Compound & Symmetry & System & experiment & Functional & Remark & Result \\
\hline
GaAlN2 & P-6m2 & - & - & PBE & without LO-TO splitting & highest Γ-point phonon frequency 658 cm⁻¹ \\
CrZnSe2 & P3m1 & - & - & PBEsol & - & atomic volume 23 Å³ per atom \\
octalithium stannate (Li8SnO6) & R-3 & at 9 GPa & - & HSE06@PBE & - & theoretical E_g 6.4 eV \\
ScTa3Fe8 & P3m1 & no spin & - & PBE & - & atomic volume 13 Å³ per atom \\
niobium pentoxide (Nb2O5) & Pbam & +0.5% uniaxial strain along [010] & - & r2SCAN & - & average Poisson strain -0.362 % \\
Ga2AlAs2Bi & I-4m2 & - & - & PBE & - & formation energy per atom -0.2 eV atom⁻¹ \\
Ag3Bi & Pm-3m & - & - & LDA & - & atomic volume 19 Å³ per atom \\
Nb4CN3 & Pm-3m & - & - & PBE & - & lowest q = 0 optical phonon frequency ν_opt (minus sign if imaginary) -183.9 cm⁻¹ \\
4H-germanium & - & -2% biaxial strain in the (0001) plane & unstrained Ge (diamond cubic, Fd-3m): highest zone-centre phonon = 300.5 cm⁻¹ (300 K, micro-Raman spectroscopy) & PBEsol & without LO-TO splitting & highest Γ-point phonon frequency 300 cm⁻¹ \\
Zr5C2P3 & R-3m & - & - & MACE-MPA-0 (machine-learned potential) & - & incompressibility 163 GPa \\
Al2TeSe & R3m & - & - & rev-vdW-DF2 & without LO-TO splitting & highest Γ-point phonon frequency 438 cm⁻¹ \\
In2AlP3 & P3m1 & +2% biaxial strain in the (11-20) plane & - & PBE & without LO-TO splitting & highest Γ-point phonon frequency 398 cm⁻¹ \\
AgCu7O4 & C2/m & +4.5% biaxial strain in the (001) plane & - & PET-OMat-S (machine-learned potential) & - & atomic volume 14 Å³ per atom \\
PbZn2Se3 & Immm & - & - & PBEsol & - & theoretical E_g 0.0 eV \\
Mg3Al2S6 & R3 & - & - & PBEsol & - & directionally averaged hole effective mass (harmonic mean) 1.886 m_e \\
Sr2GaNbO6 & P4/mmm & - & - & PBEsol & - & cell length a 3.949 Å; c-axis lattice parameter 7.935 Å; crystallographic density D_x 5.822 g/cm3; average nearest-neighbor distance 2.095 Å; distance from oxygen to the closest atom in its first coordination shell 1.943 Å; distance from oxygen to the furthest atom in its first coordination sphere 2.024 Å \\